DFT (PBE) gives corundum-type In2O3 (R-3c) (+1.2% biaxial strain in the (0001) plane) a harmonic mean of the directional hole effective masses of 2.899 m_e, a total energy per atom referenced to zero strain of 3.227 meV per atom and an average of the two in-plane principal stresses (tension taken as positive) of 3.403 GPa.
DFT-LDA gives F6 Mg2 Na1 Rb1 (P4/mmm, no. 123) a me* of 0.52 m_e.
DFT-LDA gives C2 Si1 Sn1 (P3m1, no. 156) (remark: doubtful: it includes the strain energy of another functional's geometry) a ΔHf of 0.45 eV per atom.
MACE-MPA-0 (machine-learned potential) predicts that Ti5Al2C3 MAX phase (biaxially strained by +1% in the (0001) plane) has a total energy per atom referenced to zero strain of 2.966 meV per atom and an average of the two in-plane principal stresses (tension taken as positive) of 3.551 GPa.
DFT-LDA gives GeGa2Te4 (R-3m) (at 4.5 GPa) a N(E) within ~0.2 eV of EF of 0.491 states/eV per atom.
PET-OMAD-S (machine-learned potential) gives Al11 Ta2 Ti3 (P4mm, no. 99) (+1.2% [100] uniaxial strain) a total energy per atom referenced to zero strain of 0.992 meV per atom and a uniaxial stress (+ tensile, − compressive) of 1.646 GPa.
rigid-ion Morse (force field) gives Sn2GeSiO8 (Cmm2) (+3% biaxial strain in the (010) plane) a total energy per atom referenced to zero strain of 29.55 meV per atom and an average of the two in-plane principal stresses (tension taken as positive) of 14.35 GPa.
DFT (PBE) predicts that CoNi4Si10 (I4/mmm) (-1% biaxial strain in the (001) plane) has a cell parameter a of 3.797 Å, a c of 27.46 Å, a D_calc of 4.819 g/cm³, a nearest-neighbor distance averaged over all atoms of 2.330 Å, a shortest bond length from Si to its first coordination sphere of 2.319 Å and a maximum distance from Si to its first-shell neighbors of 2.764 Å.
DFT-LDA predicts that AuBe5-type ZrNi5 has a N(E) within ~0.2 eV of EF of 1.195 states/eV per atom, a spin polarization near the Fermi level of -26.27 % and a maximum atom-resolved spin moment of 0.280 μB.
DFT (PBE) gives La4 O9 Y2 (C2/m, no. 12) (biaxially strained by -0.8% in the (001) plane) a V/N of 15.7 Å³ per atom.
DFT (PBEsol) predicts that Ba1 Hf1 O6 Sr1 Ti1 (Pmmm, no. 47) has a D_calc of 6.928 g/cm³ and a nearest-neighbor distance averaged over all atoms of 2.153 Å.
DFT (PBEsol) gives Ta2TiMoC2 (P3m1) a ΔHf of -0.56 eV per atom.
PBE+D3(BJ) gives Re4 S5 Se3 (Pm, no. 6) a N(E) within ~0.4 eV of EF of 0.292 states/eV per atom.
WC gives EuMg2Sb2 (P-3m1) (on the lattice of CaMg2Sb2) (remark: doubtful) a N(E) within ~0.2 eV of EF of 0.356 states/eV per atom and a spin polarization near the Fermi level of 89.09 %.
GFN1-xTB (tight binding) predicts that Ge1 Si1 (P-3m1, no. 164) (-1.5% [0001] uniaxial strain) has a V/N of 23.0 Å³ per atom.
DFT (PBE) gives tetragonal PbTiO3 (P4mm, no. 99) (-0.8% [001] uniaxial strain) a frequency of the lowest Γ-point optical mode (negative values denote imaginary frequencies) of 95.39 cm^-1, an average ε∞ of 6.190, an isotropically averaged refractive index n(λ → ∞) of 2.488 and a Δn (ne − no) of -0.071. As measured, unstrained PbTiO3 (P4mm) has an electronic permittivity of 7 (300 K) and a refractive index of 2.6977 (at 589 nm).
DFT (PBE) gives Mo1 N2 Zr1 (P-3m1, no. 164) (biaxially strained by +0.5% in the (0001) plane) (remark: doubtful) a N(E) within ~0.2 eV of EF of 0.349 states/eV per atom.
MACE-MPA-0 (machine-learned potential) gives As1 Ga1 In1 P1 (P3m1, no. 156) (biaxially strained by -1.6% in the (0001) plane) a frequency of the lowest Γ-point optical mode (negative values denote imaginary frequencies) of 58.40 cm^-1.
vdW-DF-cx predicts that Ga3 In1 S4 (P3m1, no. 156) (biaxially strained by +1% in the (0001) plane) has a me* of 0.18 m_e.
DFT (PBEsol) gives double perovskite MgLa2TiO6 (+2.25% [010]/[100] shear strain) a calculated minimum vertical band gap of 3.238 eV.
PET-OMAD-S (machine-learned potential) predicts that rhombohedral KNbO3 (R3m) (-2.4% uniaxial strain along [11-20], other dimensions held) has a total energy per atom referenced to zero strain of 5.466 meV per atom and a uniaxial stress (+ tensile, − compressive) of -5.907 GPa.
DFT (PBE) gives Co3 Nb1 (Pm-3m, no. 221) (constrained to the NbZn3 lattice) a N(E) within ~0.2 eV of EF of 1.051 states/eV per atom, a ⟨vF⟩ of 1.984 10⁵ m/s, a spin polarization near the Fermi level of -92.37 % and a maximum atom-resolved spin moment of 0.891 μB.
DFT (PBEsol) predicts that Al4 Mg1 O8 Zn1 (F-43m, no. 216) has a calculated band gap of 4.37 eV.
DFT (PBE) gives O6 Pb1 Sr1 Ti2 (P4mm, no. 99) (-1.5% [110] uniaxial strain) a V/N of 12.7 Å³ per atom.
hybrid DFT (HSE06) gives an isolated sheet of S3 Se1 W2 (+3% equibiaxial in-plane strain) a calculated minimum vertical band gap of 2.017 eV.
SevenNet-0+D3(BJ) (machine-learned potential) gives Ag1 Bi1 Br6 Cs2 (P4/mmm, no. 123) (P4/mmm-ordered, unlike-pair fraction 33%) a relative energy vs. Fm-3m ordering of 49.93 meV per atom.
BLYP predicts that hcp Y (P6_3/mmc, no. 194) (+1.5% [11-20] uniaxial strain) has a V/N of 34.0 Å³ per atom. Measurements on unstrained Y (P63/mmc) find a volume of 33.79 Å³/atom (diffraction).
DFT (PBE) predicts that CrFeO3 (R-3) (+2.4% uniaxial strain along [0001], other dimensions held) has a maximum atom-resolved spin moment of 3.767 μB, a total energy per atom referenced to zero strain of 4.124 meV per atom and a uniaxial stress (+ tensile, − compressive) of 5.726 GPa.
DFT (PBEsol) predicts that GaBAs2 (R3m) (+1.5% biaxial strain in the (0001) plane) has a V/N of 18.6 Å³ per atom.
MACE-MPA-0 (machine-learned potential) predicts that Se1 Zn1 has a V/N of 23.7 Å³ per atom. Experimentally, it has a volume of 22.55 Å³/atom (diffraction).
DFT (r2SCAN) gives B2 ScRu (remark: without LO-TO splitting) a maximum zone-center phonon frequency (no LO-TO splitting) of 217 cm^-1.
MACE-MPA-0 (machine-learned potential) gives Cs2 F6 Mo1 Na1 (Fm-3m, no. 225) an aggregate compressional wave velocity VP of 3.831 km s⁻¹, a S-wave velocity of the polycrystalline material of 2.138 km s⁻¹ and a Debye temperature from elastic constants of 266.9 K.